DFT results

Cs incorporated on the Rb sublattice in tetragonal F6HoNaRb2 [No. 87] (1 of 6 replaced) was studied in GGA-PBEsol, where its calculated maximum bandgap in the neighbourhood of the Fermi energy equals 0.854 eV and its calculated E_LUMO − E_HOMO equals 0.854 eV.
P incorporated on the S sublattice (site 1 of 7) in monoclinic ordered Mg0.25Zn0.75S0.875Se0.125 [No. 6] (1 of 14 replaced) was studied in HSE, where its calculated E_LUMO − E_HOMO equals 0.000 eV.
Neutral Li in an interstitial position in trigonal AtCsMnO6 [No. 149] (27-atom cell, chemical potentials of the pure elements) was studied in r²SCAN, where its formation enthalpy equals -1.7 eV.
A15 Mo3Sn [No. 223] was studied in MS-B86bl, where its DOS near E_F (about ±0.4 eV) equals 0.569 states/eV per atom.
Within PBEsol+DMFT, a neutral O vacancy (next to 4 Li and 2 Ru) in Li3RuO4 [P2/c] (32-atom cell) is found to have a highest long-lived on-site d-electron moment in the paramagnetic (PM) phase of 2.366 μ_B and a maximum equal-time d-shell moment of 2.681 μ_B.
Within BEEF-vdW, an atomically thin sheet of ILaTl is found to have a CBM depth below vacuum of 3.8 eV.
CaCu2Al [R3m] was studied in SevenNet-0 (machine-learned potential), where its bulk modulus B_0 equals 56 GPa.
Within LDA, a (001) slab of monoclinic Au3BiInSb [No. 11] (8.8-Å-thick slab) is found to have a work function φ of 4.6 eV.
Within LDA, neutral antisite Mn on the Pd sublattice in cubic Cu4MnPd [No. 216] (cell size N_atoms = 24) is found to have a DOS near E_F (about ±0.4 eV) of 0.593 states/eV per atom, a degree of spin polarisation around E_F of -32.29 %, a net spin magnetisation per cell of 20.17 μ_B and a max. atomic spin moment m_s of 3.682 μ_B.
Pt substituting for Au (next to 5 Au, 4 Ca and 1 Sc) in CaScAu4 [P4/mmm] (1 in 16) was studied in GGA-PBEsol, where its substitution energy E_sub equals 0.2 eV.
Within r²SCAN, Co2Ge3O8 [C2/m] is found to have a max. atomic spin moment m_s of 2.591 μ_B.
Within HSE, a (11-20) slab of hexagonal CN2Nb2W [No. 187] (8.8-Å-thick slab) (remark: doubtful: it includes the strain energy of another functional's geometry) is found to have a γ_surf of 3.0 J/m^2.
Within GGA-PBEsol, P incorporated on the As sublattice (next to 6 Rh and 3 Sc) in trigonal AsRhSc [No. 157] (1 of 9 replaced) is found to have a substitution energy E_sub of -0.7 eV.
A (110) slab of monoclinic NaPSe3 [No. 12] (12.0-Å-thick slab) was studied in GGA-PBEsol, where its ionization potential (IP) equals 5.3 eV.
Within GGA-PBEsol, a (010) film of FrLi2As (about 14 Å thick (on the ordered crystal's own axes), with Na for the outermost Li) is found to have an average distance from each atom to its closest neighbor of 2.842 angstrom, an out-of-plane distance between the outermost atoms of 13.75 angstrom and a substituent–host NN distance in the slab of 2.808 angstrom.
Within TM, tetragonal ordered Fe3Si0.5Ge0.5 [No. 123] (remark: doubtful: it includes the strain energy of another functional's geometry) is found to have a Fe3Ge–Fe3Si mixing energy (Fm-3m endmembers as reference) of 2.865 meV atom⁻¹.
Within GGA-PBEsol, neutral C in an interstitial position in tetragonal FePd4Pt4 [No. 139] (cell size N_atoms = 27) (remark: doubtful) is found to have a net spin magnetisation per cell of 15.1 μ_B.
Within r²SCAN, a (11-20) slab of rhombohedral KRhSe2 [No. 166] (9.6-Å-thick slab) is found to have an ionization potential (IP) of 3.7 eV.
cubic Al2CuNi [No. 225] was studied in EAM (force field), where its lowest optical phonon frequency at Γ (imaginary shown as negative) equals 152.3 1/cm.
A (001) slab of orthorhombic BiLi9Sb2 [No. 71] (20.8-Å-thick slab) was studied in HSE, where its calculated E_g (direct) equals 1.199 eV.
Within GGA-PBEsol, β-uranium disilicide [No. 191] is found to have a unit-cell parameter a of 3.999 angstrom, a cell length c of 3.756 angstrom, a D_calc of 9.393 g/cm3, an average distance from each atom to its closest neighbor of 2.531 angstrom and a minimum distance between any two atoms of 2.309 angstrom. Experimentally, it has a = 4.028, c = 3.852 Å (X-ray diffraction) and a density of 9.25 g/cm³ (β, hexagonal, X-ray).
The (11-20) surface of Nb4Rh [R-3m] (9.1 Å film) was studied in HISS (remark: doubtful: it includes the strain energy of another functional's geometry), where its γ_surf equals 2.5 J/m^2.
Within LDA, Sb substituting for Sn (site 2 of 2) in CaPd12Sn3 [P4/mmm] (1 in 6) (remark: doubtful: it includes the strain energy of another functional's geometry) is found to have a substitution energy E_sub of 0.4 eV.
A (001) slab of orthorhombic FeZn2 [No. 63] (10.5-Å-thick slab) was studied in GGA-PBEsol (remark: doubtful), where its degree of spin polarisation around E_F equals -35.09 %.
Ge incorporated on the Si sublattice in tetragonal CLaSi2V2 [No. 123] (1 of 8 replaced) was studied in HSEsol, where its DOS near E_F (about ±0.4 eV) equals 0.385 states/eV per atom.
monoclinic AgAuGa2Mg2Zr [No. 10] was studied in PET-MAD-S 1.6 (machine-learned potential), where its formation energy equals -0.4 eV atom⁻¹.
A (11-20) film of Pt2ZnGe2 (about 9 Å thick (on the ordered crystal's own axes)) was studied in GGA-PBEsol, where its work function φ equals 4.6 eV.
Within PET-OMat-S (machine-learned potential), hexagonal Mn7P4 [No. 187] is found to have a mean atomic volume of 12 A^3/atom.
monoclinic Cu2NiTi [No. 11] was studied in r²SCAN, where its minimum distance between any two atoms equals 2.411 angstrom.
Ba substituting for Cs in CsCaHF2 [P4/mmm] (1 in 8) was studied in r²SCAN (remark: doubtful), where its net spin magnetisation per cell equals 0.406 μ_B and its max. atomic spin moment m_s equals 0.042 μ_B.
Within r²SCAN, the (001) surface of Pb4CdS5 [I4/m] (8.8 Å film) is found to have a calculated band gap E_g of 1.5 eV.
Within SCAN+rVV10, Y incorporated on the Mg sublattice in geikielite (magnesium titanium trioxide) (1 of 8 replaced) (remark: doubtful: it includes the strain energy of another functional's geometry) is found to have a substitution energy E_sub of -0.6 eV.